First-principles data

AFQMC, under hydrostatic pressure gives CaO3Sn in Pnma (with r2SCAN cell and atomic positions) (remark: in a supercell of 20 atoms, carried to the infinite crystal by the RPA) a bulk modulus K of 170 GPa. Measurements on it find a bulk modulus of 162.6 GPa (single crystal, single-crystal X-ray diffraction under pressure). PBE+D3 gives bcc Nb a bulk modulus K of 183 GPa. Measurements on it find a bulk modulus of 170.7 GPa (bcc, 298 K). MS2 predicts that CoSb3 in Im-3 has a bulk modulus K of 93 GPa. Experiment gives it a bulk modulus of 84 GPa (skutterudite). rVV10 gives alpha-BW a bulk modulus K of 338 GPa. When it is measured, the bulk modulus is 381 GPa (powder, radial X-ray diffraction in a diamond anvil cell to 36 GPa). revTPSS predicts that rock-salt BaS in Fm-3m has a bulk modulus K of 43 GPa. Experimentally, it has a bulk modulus of 55.1 GPa (diamond-anvil powder XRD). r2SCAN+rVV10 gives tetragonal F4LiY a bulk modulus K of 91 GPa. As measured, it has a bulk modulus of 80 GPa (equation-of-state fit to experimental data). vdW-DF2 predicts that K2O4S in Pnma has a bulk modulus K of 34 GPa. revPBE predicts that dolomite (C2CaMgO6) has a bulk modulus K of 79 GPa. In experiments on C2CaMgO6 (R-3), the bulk modulus is 94.8 GPa (Voigt-Reuss-Hill average of ultrasonic constants).